{"formula": "tetragonal Fe4CoB2P", "sg": "I4/mcm", "xc": "r²SCAN", "mean atomic volume [A^3/atom]": 9.4}
{"formula": "rhombohedral Ga6MoO12", "sg": "R-3", "xc": "r²SCAN", "mean atomic volume [A^3/atom]": 9.9}
{"formula": "cubic Sc4Rh7As6", "sg": "Im-3m", "xc": "r²SCAN", "mean atomic volume [A^3/atom]": 15.9}
{"formula": "orthorhombic Al4SiC4", "sg": "Pnma", "measured": "Al4SiC4 (P63mc): volume 11.20 Å³/atom (298 K, diffraction)", "xc": "r2SCAN+rVV10", "mean atomic volume [A^3/atom]": 11.1}
{"formula": "orthorhombic NaAg6Al6", "sg": "Immm", "xc": "r²SCAN", "mean atomic volume [A^3/atom]": 17.5}
{"formula": "orthorhombic ScTi4N5", "sg": "Immm", "xc": "r²SCAN", "mean atomic volume [A^3/atom]": 9.8}
{"formula": "Mg2Ni3O8", "sg": "R-3m", "xc": "r2SCAN+U", "mean atomic volume [A^3/atom]": 10.3}
{"formula": "tetragonal Zr4RuPd", "sg": "P4/mcc", "xc": "r²SCAN", "mean atomic volume [A^3/atom]": 20.2}